First-principles data

Al2CrTi2O8 (space group Pc)
functional: r²SCAN+U
volume: 9.6 Å³/atom

Mg<sub>19</sub>BeSe<sub>20</sub> (space group P3m1, no. 156)
functional: r²SCAN+rVV10
volume: 20.2 Å³/atom

SrPdH4 (space group C2/c)
functional: r²SCAN+rVV10
volume: 11.9 Å³/atom

Rb<sub>4</sub>Pd (space group P-3m1, no. 164)
functional: r²SCAN+rVV10
volume: 65.3 Å³/atom

Bi4Au2O9 (space group P-421c)
functional: DFT (r2SCAN)
volume: 15.4 Å³/atom
experimental value: Bi4Au2O9 (Pbca): volume = 15.05 Å³/atom (diffraction)

RbZnTiOF<sub>5</sub> (space group Imma, no. 74)
functional: PBE0
volume: 15.3 Å³/atom

Pt<sub>3</sub>TiO<sub>8</sub> (space group R-3m, no. 166)
functional: optB86b-vdW
volume: 12.1 Å³/atom

pyrochlore Dy<sub>2</sub>V<sub>2</sub>O<sub>7</sub>
functional: r²SCAN+U
volume: 11.3 Å³/atom

Ba<sub>3</sub>MgAu<sub>3</sub> (space group C2/m, no. 12)
functional: DFT (r2SCAN)
volume: 32.2 Å³/atom

Mg<sub>3</sub>Al<sub>2</sub>C<sub>2</sub>S<sub>2</sub> (space group P-3m1, no. 164)
functional: r²SCAN+rVV10
volume: 13.9 Å³/atom

rhombohedral BiAlO<sub>3</sub> (space group R3c, no. 161)
functional: r²SCANh
volume: 11.1 Å³/atom

CuCdPt<sub>2</sub>O<sub>6</sub> (space group Cmmm, no. 65)
functional: r²SCAN+rVV10
volume: 11.3 Å³/atom

vanadium oxyhydroxide (space group Cmc2<sub>1</sub>, no. 36)
functional: r²SCAN+rVV10
volume: 9.1 Å³/atom

zirconium silicon selenide (space group P4/nmm, no. 129)
functional: DFT (r2SCAN)
volume: 18.7 Å³/atom
experimental value: volume = 18.30 Å³/atom (diffraction)

ZnBeO2 (space group P41212)
functional: DFT (r2SCAN)
volume: 9.3 Å³/atom

HfAs2S2 (space group R-3m)
functional: r²SCAN+rVV10
volume: 23.3 Å³/atom